Simulation summary

Calculations on Sr2BN2Br (space group R-3m) with GGA-PBEsol yield a static dielectric constant ε_0 of 7.8.
Calculations on Ca2FeSbO6 (space group P2_1/m) (4.5 GPa) with GGA-PBE (remark: not the ground state) yield a volume per atom of 11.7 Å^3/atom.
With GFN1-xTB (tight binding), we obtain for β-tin Ge (space group I4_1/amd) (remark: without LO-TO splitting) a highest optical phonon frequency at Γ of 75 cm-1. Experimentally, Ge (Fd-3m) has a highest zone-centre phonon of 301 cm⁻¹ (Raman spectroscopy).
Calculations on KHgAs (space group P6_3mc) with AM05 (remark: without LO-TO splitting) yield a highest optical phonon frequency at Γ of 162 cm-1.
Calculations on Co3Pt3Cu6B5 (space group P-62m) with GGA-PBE yield a volume per atom of 10.7 Å^3/atom.
Calculations on CoPS3 (space group C2/m) with LDA yield a density of states N(E) averaged over approximately E_F ± 0.2 eV of 0.361 states/eV per atom.
With GW (G0W0 from LDA), we obtain for ordered ZnSe0.5Te0.5 (space group P3m1) a computed band gap E_g of 1.17 eV. When ZnSe0.5Te0.5 (alloy, F-43m) is measured, the band gap is 2.12 eV.
With GGA-PBE, we obtain for BiInS2Te (space group Imm2) (1 GPa) (remark: doubtful) a CBM effective mass of 0.70 m_e.
With SevenNet-0 (machine-learned potential), we obtain for Mn3RhN (space group Pm-3m) (ε_biax = +3.6% in the (001) plane) a strain energy E_s of 16.04 meV per atom and a mean in-plane normal stress in the tension-positive convention of 6.682 GPa.
With GGA-PBE, we obtain for CoFe (space group Cmmm) (6 GPa) a computed band gap E_g of 0.00 eV. In experiments on CoFe (phase not stated) at ambient pressure, the band gap is 0 eV (metallic, no gap).
Calculations on Sr2TiSnO6 (space group I4/m) (+1.2% biaxial strain in the (001) plane) with GGA-PBE yield a volume per atom of 13.1 Å^3/atom.
With AM05, we obtain for CoPd3Cu2Sn6 (space group P-3m1) (-3% uniaxial strain along [0001]) (remark: doubtful: the average over energy may be far from the value at the Fermi level itself, and can even change the other way) a density of states N(E) averaged over approximately E_F ± 0.4 eV of 0.495 states/eV per atom.